Computed values

## Pt4NiCu5 (P4/mmm), using the Pt4AuCu5 cell parameters
OFR2 results
net magnetic moment μ: 0.06 μ_B/atom

## ScFeSb (P63mc), ferromagnetic (11-20) planes stacked antiferromagnetically
SOGGA results
net magnetic moment μ: 0.00 μ_B/atom

## Sr6FeCoC8 (P-1), using the Ba6FeCoC8 cell parameters
DFT-r2SCAN results
net magnetic moment μ: 0.06 μ_B/atom

## PtCo2Ni9 (P4/mmm), at 4 GPa
LDA+SOC results
net magnetic moment μ: 0.76 μ_B/atom

## Ca3EuBi16 (Imm2)
PBE+U results
net magnetic moment μ: 0.35 μ_B/atom

## VBr2Cl (Ama2)
DFT (LDA) results
net magnetic moment μ: 0.39 μ_B/atom

## FeCoIn (I4mm)
DFT-r2SCAN results
net magnetic moment μ: 1.54 μ_B/atom

## Zn2SbV3O8 (R-3m)
optPBE-vdW results
remark: not the ground state
net magnetic moment μ: 0.43 μ_B/atom

## Fe3Co3Pt2Ni2 (P4mm)
DFT-r2SCAN results
net magnetic moment μ: 1.67 μ_B/atom

## Mn7Ge (Fm-3m)
MS2 results
net magnetic moment μ: 3.15 μ_B/atom

## CdMnSSe (Pmm2), ferromagnetic (110) planes stacked antiferromagnetically
DFT-r2SCAN results
net magnetic moment μ: 0.00 μ_B/atom

## Fe3Ni2 (P-3m1), on the lattice of Al3Ni2
mBEEF results
net magnetic moment μ: 2.14 μ_B/atom
expt.: unstrained Fe0.6Ni0.4 (alloy, Fm-3m): saturation moment per atom = 1.82 μB

## MnCoSn2 (P6/mmm), parallel spin configuration
DFT-r2SCAN results
remark: doubtful: the run may have ended in a false, metastable or unconverged electronic or spin state
net magnetic moment μ: 0.64 μ_B/atom

## Fe2CoPt3 (P2/m)
DFT (LDA) results
net magnetic moment μ: 1.40 μ_B/atom

## Mn4FePtNi4 (P4/m)
DFT-PBEsol results
net magnetic moment μ: 2.05 μ_B/atom

## WNi7 (Fm-3m)
LDA (VWN) results
remark: doubtful
net magnetic moment μ: 0.00 μ_B/atom

## TaCo2Al (Fm-3m), ε_biax = +2% in the (110) plane
WC results
net magnetic moment μ: 0.50 μ_B/atom
expt.: unstrained TaCo2Al (Fm-3m): saturation moment per atom = 0.375 μB

## AlVNb2O8 (Cm), ferromagnetic (010) planes stacked antiferromagnetically
DFT-HSE06 results
net magnetic moment μ: 0.00 μ_B/atom

## BaCuMnSe3 (P21/m)
SOGGA results
net magnetic moment μ: 0.67 μ_B/atom

## NiMoO3 (R-3)
PBEsol+SOC results
net magnetic moment μ: 0.21 μ_B/atom

## Ba3FeSn2O9 (P-3m1), pressurized to 5 GPa
DFT-PBEsol results
net magnetic moment μ: 0.27 μ_B/atom

## Ti2VS2Se4 (P3m1), on the lattice of Nb2VS2Se4
rev-vdW-DF2 results
net magnetic moment μ: 0.08 μ_B/atom

## V3Nb3Ge2Si (P-62m), ferromagnetic (0001) planes stacked antiferromagnetically
DFT-r2SCAN results
net magnetic moment μ: 0.00 μ_B/atom

## Sr2FeCuO4 (C2/m), pressurized to 3 GPa
r2SCAN+rVV10 results
net magnetic moment μ: 0.00 μ_B/atom

## FeSi-type CrGe, +0.75% uniaxial strain parallel to [111]
DFT-r2SCAN results
net magnetic moment μ: 0.98 μ_B/atom

## FeTeCl7 (P1)
r2SCAN0 results
net magnetic moment μ: 0.56 μ_B/atom

## Ca2MnSbO6 (C2/m), +1.2% shear strain between [001] and [010]
r2SCANh results
remark: not the ground state
net magnetic moment μ: 0.40 μ_B/atom

## La2FeHgO6 (R-3), using the La2FeZnO6 cell parameters
DFT-HSE06 results
remark: doubtful: the run may have ended in a false, metastable or unconverged electronic or spin state
net magnetic moment μ: 0.20 μ_B/atom

## Ti4CoCu8Al3 (P4/mmm), pressurized to 8 GPa
DFT-r2SCAN results
net magnetic moment μ: 0.31 μ_B/atom

## TbPt2Si2 (I4/mmm)
DFT-PBEsol results
net magnetic moment μ: 1.18 μ_B/atom

## MnFe8Ni3 (Pmmm)
DFT-HSE06 results
net magnetic moment μ: 2.63 μ_B/atom

## Co5Ge3 (Cmmm), ε_biax = +2.4% in the (010) plane
DFT-r2SCAN results
net magnetic moment μ: 0.28 μ_B/atom